DFT-LDA run on C2 Ge5 Pb1 Si6 (R3m) finished: atomic volume = 18 A^3/atom
SevenNet-0 (machine-learned potential) run on ordered Ga0.75Al0.25P0.5Sb0.5 (Cmm2) finished: atomic volume = 25 A^3/atom
HSEsol run on cadmium lead selenide CdPb3Se4 (Pm-3m) finished: atomic volume = 27 A^3/atom
HSE run on NiAl5 intermetallic (C2/m) finished: atomic volume = 15 A^3/atom
r2SCAN+SOC run on I4 K2 Se1 (I4/mmm) finished: atomic volume = 44 A^3/atom
DFT-LDA run on La2Zn2AsSbO2 (P4mm) finished: atomic volume = 19 A^3/atom
r²SCAN run on TiV2Mn3 intermetallic (P4/mmm) (remark: doubtful) finished: atomic volume = 13 A^3/atom
r2SCAN+SOC run on cesium strontium gallium chloride CsSrGaCl6 (P312) finished: atomic volume = 35 A^3/atom
optB88-vdW run on cadmium cobalt phosphide CdCo2P2 (I4/mmm) finished: atomic volume = 14 A^3/atom
optB88-vdW run on In4GeSb2Te (I-42m) finished: atomic volume = 36 A^3/atom
r2SCAN+rVV10+SOC run on Pt2 S8 Se2 Sn3 (P3m1) finished: atomic volume = 22 A^3/atom
GGA-PBEsol run on FeNi3Al4 intermetallic (P4/mmm) finished: atomic volume = 12 A^3/atom
HSE12 run on ordered In0.2Ga0.8P0.4Sb0.6 (R3m) finished: atomic volume = 26 A^3/atom
HSE run on CaBiSe3 (C2/m) finished: atomic volume = 32 A^3/atom
PET-OMat-S (machine-learned potential) run on Sr2RhAuN (P4/mmm) finished: atomic volume = 22 A^3/atom
r²SCAN run on sodium mercury fluoride Na3HgF6 (R3), 12 GPa finished: atomic volume = 12 A^3/atom
GGA-PBEsol run on Al1 Ga1 N1 P1 (I-4m2) finished: atomic volume = 13 A^3/atom
PET-OMat-S (machine-learned potential) run on La2Au intermetallic (R-3m) finished: atomic volume = 34 A^3/atom
PET-OMat-S (machine-learned potential) run on L12-ordered Au3Cu finished: atomic volume = 16 A^3/atom [measured: volume 15.58 Å³/atom (diffraction)]
GGA-PBEsol run on LiMgAuSe2 (Pccm) finished: atomic volume = 22 A^3/atom
LAK run on cesium potassium bromide CsK2Br3 (Immm), 6 GPa finished: atomic volume = 32 A^3/atom
MS-PBEl run on ZrFeRhGa (F-43m), -0.75% biaxial strain in the (001) plane finished: atomic volume = 15 A^3/atom
PET-OMat-S (machine-learned potential) run on Zr2WMo3 (R-3m) finished: atomic volume = 18 A^3/atom
r²SCAN run on ordered Sc0.5In0.5N (P3m1), 4 GPa finished: atomic volume = 15 A^3/atom